Computed values

crystal, space group, system, theory, remark, result, measured
HgCd4Se5, "R3m, No. 160", -, r2SCAN+rVV10, -, lattice thermal conductivity along a at 300 K by the Boltzmann equation in r2SCAN 1.52 W/(m K); lattice thermal conductivity along b at 300 K by the Boltzmann equation in r2SCAN 1.52 W/(m K); lattice thermal conductivity along c at 300 K by the Boltzmann equation in r2SCAN 0.84 W/(m K); free path beyond which half of the heat is carried at 300 K by the Boltzmann equation in r2SCAN 13.0 nm; mean lattice thermal conductivity with one isotope of each element at 300 K by the Boltzmann equation in r2SCAN 1.31 W/(m K); share of the heat-carrying phonons' scattering that is by four-phonon collisions at 300 K by the Boltzmann equation in r2SCAN 40.9 %, -
Ag2ZnBr2Cl2, "Pmn2_1, No. 31", -, r2SCAN+rVV10, -, density 4.68 g/cm³; energy above competing phases 54 meV/atom; cohesive energy 2.75 eV/atom, -
CaZn2O3, Cmc21, -, "derived from AMSET without the carriers' screening of phonons (r2SCAN's bands fitted to HSE06's, with spin-orbit coupling), and from the phonons' Boltzmann equation (r2SCAN)", -, peak figure of merit with holes at 900 K for the lattice scaled from 300 K 0.084, -
La3AlS6, "Cmc2_1, No. 36", -, Boltzmann equation in r2SCAN+rVV10, -, "share of the lattice thermal conductivity that is tunnelling between modes at 300 K by the Boltzmann equation in r2SCAN 4.88 %; ratio of the best direction's lattice thermal conductivity to the worst's at 300 K by the Boltzmann equation in r2SCAN 1.39; lattice thermal conductivity in its worst direction at 300 K by the Boltzmann equation in r2SCAN 2.82 W/(m K); mean width of the phonons, as a share of their frequency, at 300 K by the Boltzmann equation in r2SCAN 1.52 %; mean lattice thermal conductivity in r2SCAN with dispersion forces at 300 K 3.36 W/(m K)", -
Ca3Al, "Pm-3m, No. 221", -, DFT-r2SCAN, -, largest atomic moment 0.27 μB; magnetisation 0.08 T; size of the spin polarisation at Fermi level 41 %; lead of parallel spins over the best other order 20 meV per magnetic atom, -
Sc4GeTe4, P41, temperature: 300, Boltzmann equation in r2SCAN+rVV10, -, "mean width of the phonons, as a share of their frequency, at 300 K by the Boltzmann equation in r2SCAN 1.03 %; share of the lattice thermal conductivity that is tunnelling between modes at 300 K by the Boltzmann equation in r2SCAN 6.20 %", -
Ca2Ge2As3P, "C2, No. 5", -, r2SCANh, -, calculated band gap 1.31 eV, -
Pd4AuB, C2/m, (30-2) surface, DFT-r2SCAN, -, surface energy 1.51 J/m², -
Mg2GaSbN4, Pc, carriers: electrons, a thermal average over PBEsol's bands (fitted to HSE06's), -, electrons' conductivity mass on HSE06's bands 0.241 mₑ, -
RbHgCl3, "Pnma, No. 62", -, DFT-HSE06, -, calculated least direct gap 4.19 eV, -
rock-salt ScSb, Fm-3m, -, r2SCAN with spin-orbit coupling, -, inversion energy by r2SCAN (negative if inverted) -0.44 eV, -
Y2Ti2Co15, "R-3m, No. 166", -, DFT-r2SCAN, -, largest atomic moment 1.84 μB; magnetisation 1.00 T; size of the spin polarisation at Fermi level 40 %, -
NiMnIn2O6, "P2_1/c, No. 14", -, r2SCAN+U, -, largest atomic moment 2.74 μB; magnetisation 0.56 T; lead of parallel spins over the best other order 9 meV per magnetic atom, "ordered moment 3 μB (for Mn, 1.5 K, neutron powder diffraction)"
TaMoSe4, "P-6m2, No. 187", -, optB86b-vdW, -, energy of formation -0.74 eV per atom, -
NdNbO4, C2/c, -, DFT-r2SCAN, -, density 6.22 g/cm³; energy above competing phases -94 meV/atom, -
HgGa4As4Se, "Cm, No. 8", "temperature: 300, grain: 20, mass of: Hg, mass: 69.7", "Boltzmann equation in r2SCAN, with Hg's mass set to 69.7", -, "mean lattice thermal conductivity at 300 K by the Boltzmann equation in r2SCAN, with one element's mass changed 5.83 W/(m K); lattice thermal conductivity in its best direction at 300 K by the Boltzmann equation in r2SCAN, with one element's mass changed 6.94 W/(m K); lattice thermal conductivity in its worst direction at 300 K by the Boltzmann equation in r2SCAN, with one element's mass changed 4.87 W/(m K); ratio of the best direction's lattice thermal conductivity to the worst's at 300 K by the Boltzmann equation in r2SCAN, with one element's mass changed 1.43; mean lattice thermal conductivity with one isotope of each element at 300 K by the Boltzmann equation in r2SCAN, with one element's mass changed 5.88 W/(m K); mean width of the phonons, as a share of their frequency, at 300 K by the Boltzmann equation in r2SCAN, with one element's mass changed 1.32 %", -
Fe10GaAl5, "I422, No. 97", -, "r2SCAN+DMFT at 600 K with a fixed double counting, paramagnetic, from the conductivity under 0.5 eV", -, plasma energy of the conductivity under 0.5 eV by DMFT 3.59 eV, -
InNb3N4, "Pm-3m, No. 221", -, DFT-r2SCAN, -, bulk modulus 262 GPa, -
V3Ni7, C2/m, -, DFT-r2SCAN, -, largest atomic moment 0.96 μB; magnetisation 0.32 T; size of the spin polarisation at Fermi level 24 %; lead of parallel spins over the best other order 5 meV per magnetic atom, -
Pr2Tc, Pnma, no spin, DFT-r2SCAN, -, volume 26.7 Å³ per atom, -
AgZn2BO4, "I-42m, No. 121", -, "HSE06, on the structure from r2SCANh", -, electronic permittivity in HSE06 3.91, -
V2Mn3Ga, "Cmmm, No. 65", -, DFT-r2SCAN, -, energy of formation -0.28 eV per atom, -
Y2Hf2N3, R-3m, -, DFT-r2SCAN, -, energy above competing phases 40 meV/atom; cohesive energy 6.72 eV/atom; states at Fermi level 0.32 per eV per atom, -
monoclinic ScOF, P21/c, "wavelength: 193, thickness: 2000, diameter: 50, bias: 3, gap: HSE06, bands: semilocal, electron mobility: 2, hole mobility: 1.5", "a photodiode's simulation (drift-diffusion from r2SCAN and HSE06, with an input set by hand)", with an input set by hand, quantum efficiency at 193 nm 0.00 %; bandwidth-efficiency product 0.00 GHz, -
low-temperature Ru2Ge3, -, -, DFT-HSE06, -, calculated least direct gap 0.87 eV, "band gap 0.52 eV (orthorhombic, resistivity vs temperature)"
Mg3Rh4Cd, "R-3m, No. 166", -, "r2SCAN, with independent particles", -, film's extinction coefficient k at 193 nm 1.31; film's refractive index n at 193 nm 1.07; thickness for an optical density of 3 at 193 nm 85 nm, -
Sc2O2S, "P6_3/mmc, No. 194", -, phonons at Γ and the response to a field (r2SCAN+rVV10), -, "static permittivity, as AMSET was given it 16.2; polar phonon's effective energy 69 meV", -
RbAuTe, P63/mmc, (11-20) surface, r2SCAN+rVV10, -, surface energy 0.35 J/m², -
Y2NiZnSi2, "P-6m2, No. 187", -, DFT-r2SCAN, -, shear modulus 54 GPa; Young's modulus 136 GPa, -
Ca4S3, R-3m, -, rev-vdW-DF2, -, volume 25.5 Å³ per atom, -
SrAg2Sn2, "I4/mmm, No. 139", (112) facet, r2SCAN+rVV10, -, work function 4.23 eV, -
MgZnS2, "Pna2_1, No. 33", -, HSEsol, -, volume 20.8 Å³ per atom, -